| Compound | Symmetry | Case | lab value | Method | Remark | RI | n_max − n_min |
|---|---|---|---|---|---|---|---|
| CsCl-type caesium iodide | Pm-3m | - | refractive index = 1.74 (mid-IR optics) | B3LYP | of the electrons alone, at long wavelengths | 1.69 | 0.000 |
| santarosaite (copper(II) metaborate) | - | - | refractive index = 1.75 (at 589 nm), size of the birefringence = 0.0031 (at 800 nm, 293 K, static birefringence at the 1.55 eV probe energy) | revPBE+D3 | of the electrons alone, at long wavelengths | 2.21 | 0.185 |
| scheelite-type calcium molybdenum oxide | - | - | refractive index = 1.974 (powellite, tetragonal, at 589 nm), size of the birefringence = 0.011 (powellite, at 589 nm) | LDA | of the electrons alone, at long wavelengths | 2.06 | 0.0161 |
| cubic double perovskite barium magnesium tungstate | - | - | - | r2SCAN0 | of the electrons alone, at long wavelengths | 1.96 | 0.000 |
| cubic calcium difluoride | Fm-3m | at the r2SCAN geometry | refractive index = 1.434 (at 589 nm); CaF2 (Fm-3m): size of the birefringence = 0.0025 (evaporated film, from columnar microstructure, optic axis normal to film) | r2SCAN with independent particles and HSE06's gap, at long wavelengths | - | 1.46 | 0.000 |
| orthorhombic indium sesquitelluride | Imm2 | - | - | HSEsol | of the electrons alone, at long wavelengths | 2.97 | 0.0238 |
| orthorhombic YFO | Pnma | - | size of the birefringence = 0.034 (single crystal, n_a - n_b, light along c, wavelengths 1100-1800 nm; later compensator data somewhat smaller, polarization rotation spectrum) | BLYP | of the electrons alone, at long wavelengths | 3.44 | 0.201 |
| Dy3Ga5O12 | Ia-3d | - | - | PBE+D3 | of the electrons alone, at long wavelengths | 2.04 | 0.000 |
| cubic sodium bromate | P2₁3 | - | refractive index = 1.616 (cubic, single crystal, at 589 nm) | B3LYP | of the electrons alone, at long wavelengths | 1.58 | 0.000 |
| tetragonal scheelite BiVO4 | I41/a | - | BiVO4 (phase not stated): refractive index = 2.45 (at 670 nm, mean index) | r2SCAN+D3 | of the electrons alone, at long wavelengths | 2.55 | 0.203 |
| celestine (SrSO4) | Pnma | - | refractive index = 1.63 (celestite, at 589 nm), size of the birefringence = 0.009 (celestite, single crystal, at 589 nm) | HSE06+D3 | of the electrons alone, at long wavelengths | 1.62 | 0.0105 |
| grossular (Ca₃Al₂Si₃O₁₂) | - | - | refractive index = 1.734 (grossular, at 589 nm, synthetic) | revPBE+D3 | of the electrons alone, at long wavelengths | 1.79 | 0.000 |
| rhombohedral BiSbTeSe₂ | R3m | at the r2SCAN+D4 geometry | - | r2SCAN | of the electrons alone, at long wavelengths | 4.50 | 1.19 |
| orthorhombic Y-211 | Pnma | - | - | revPBE+D3 | of the electrons alone, at long wavelengths | 2.49 | 0.444 |
| tetragonal gadolinium copper oxide | I4/mmm | at the r2SCAN geometry | - | r2SCAN with independent particles and HSE06's gap, at 589 nm | - | 2.41 | 0.600 |
| orthorhombic neodymium scandium oxide | Pnma | at the r2SCAN geometry | NdScO3 (Pnma): refractive index = 2.15 (film, ellipsometry at 400 nm) | r2SCAN with independent particles and HSE06's gap, at 589 nm | - | 2.07 | 0.0508 |